First-principles data

According to PBEsol, Ag2SiTe3 in P21/c has an electron band mass of 0.49 mₑ. According to PET-OMAD-S+D3(BJ) (machine-learned potential), triclinic C₂ClNO in #2 (at 6 gigapascals) (remark: without LO-TO splitting) has a highest optical phonon frequency at Γ of 2270 cm^-1. At the r2SCAN level, tetragonal In₂CuSc₃ in #123 shows a D(E) averaged from about 0.4 eV below to about 0.4 eV above E_F of 0.631 states/eV per atom, a near-E_F spin polarization of 8.15 %, a highest Γ-point phonon frequency of the simulation cell of 245.6 cm^-1 and a max. atomic spin moment m_s of 0.392 μ_B. According to LDA, PtAu2Zn3 in P4/mmm (remark: doubtful: it includes the strain energy of another functional's geometry) has a formation enthalpy of -0.32 eV/atom. At the PBEsol level, trigonal Ga₂BaH₂ in #164 shows a V/N of 16.6 Å^3/atom. When it is measured, the volume is 17.40 Å³/atom (diffraction). According to WC, OsB2 in P63/mmc has a calculated E_g of 0.00 eV. Measurements on OsB2 (Pmmn) find a band gap of 0 eV (a metal, no gap). At the MS2 level, cubic InLuLiCa in #216 shows a calculated E_g of 0.00 eV. At the MS-PBEl level, tetragonal Ga₂ZnZr in #123 (at 1.5 gigapascals) shows a D(E) averaged from about 0.2 eV below to about 0.2 eV above E_F of 0.238 states/eV per atom and a Fermi velocity averaged over the Fermi surface of 9.286 10⁵ m/s. At the r²SCAN+D3(BJ) level, trigonal GaIn₂TeSe₂ in #156 (-1.6% axial strain in the [112̄0] direction) shows a V/N of 29.6 Å^3/atom. According to SevenNet-0 (machine-learned potential), monoclinic GeSi₃C₃Sn in #8 has a formation enthalpy of 0.23 eV/atom. According to PBEsol, GaAl2Sb3 in P3m1 (remark: without LO-TO splitting) has a highest optical phonon frequency at Γ of 322 cm^-1. According to PBEsol, Y3CuSnS7 in P63 has a total (electronic + ionic) dielectric constant of 16.6.